Computed values

With r²SCAN+D3(BJ), we obtain for tetragonal CuInSn (I4mm) an electronic DOS in a window of about ±0.2 eV centered on the Fermi energy of 0.389 states/eV per atom and an average v_F of 11.50 10⁵ m/s.
Calculations on trigonal Ag2PbSbI (P3m1) with rev-vdW-DF2 yield a formation energy per atom of -0.12 eV/atom.
Calculations on Na4Br3Cl (Pm-3m) with GLLB-SC yield a conduction-band effective mass of 0.39 m_e.
Measurements on SiO2 (P3221) find a volume of 12.56 Å³/atom (298 K, diffraction). With LAK, we obtain for α-quartz SiO2 (P3221) an average volume per atom of 12.5 Å³ per atom.
Measurements on BaVS3 (P63/mmc) find a volume of 21.97 Å³/atom (diffraction). With PET-OMat-S (machine-learned potential), we obtain for hexagonal BaVS3 an average volume per atom of 22.4 Å³ per atom.
With PET-OMAD-S (machine-learned potential), we obtain for orthorhombic MgPb2S3 (Pmn21) a formation energy per atom of -0.81 eV/atom.
With PBE+U, we obtain for monoclinic CaCr2SiO6 (C2) a formation energy per atom of -2.76 eV/atom.
With PBE, we obtain for monoclinic AlBiFe2O6 (C2/m) (remark: not the ground state) a magnetization M of 0.55 Bohr magnetons per atom.
Measurements on unstrained BaTiO3 (Pm-3m) find a band gap of 3.41 eV (thermal gap from high-temperature equilibrium conductivity (above 600 C), conductivity minimum vs PO2). Calculations on cubic perovskite BaTiO3 (under uniaxial strain of +0.5% in the [110] direction) with r2SCAN yield a calculated band-gap energy of 2.15 eV.
With PBEsol, we obtain for orthorhombic HfTiSi4 (Amm2) (under uniaxial strain of -1.5% in the [100] direction) an average volume per atom of 14.9 Å³ per atom.
In experiments on InLa (Pm-3m), a = 3.985 Å (CsCl type, 298 K). Calculations on CsCl-type InLa with r2SCAN yield a crystal density of 6.792 g cm⁻³, an average nearest-neighbor distance of 3.428 Å, an a-axis lattice constant of 3.958 Å and a mean In-site bond distance (CN = 8) of 3.428 Å.
With HSE06@PBE, we obtain for monoclinic YLuTa2O8 (P2) (-2.4% biaxial strain parallel to (010)) a calculated band-gap energy of 6.00 eV.
With r2SCAN, we obtain for orthorhombic CuBiBr4 (Cmmm) (remark: doubtful) a directionally averaged hole effective mass (harmonic mean) of 1.348 m_e.
Calculations on cubic Mn15Co (Pm-3m) with PBE yield a magnetization M of 1.06 Bohr magnetons per atom.
With LDA, we obtain for hexagonal Ti3Ir3GeSi2 (P-6) an electronic DOS in a window of about ±0.2 eV centered on the Fermi energy of 0.721 states/eV per atom.
In the lab, MnTe (Fm-3m) shows a volume of 26.73 Å³/atom (diffraction). Calculations on hexagonal MnTe (P63/mmc) with vdW-DF-C09 (remark: not the ground state) yield an average volume per atom of 21.6 Å³ per atom.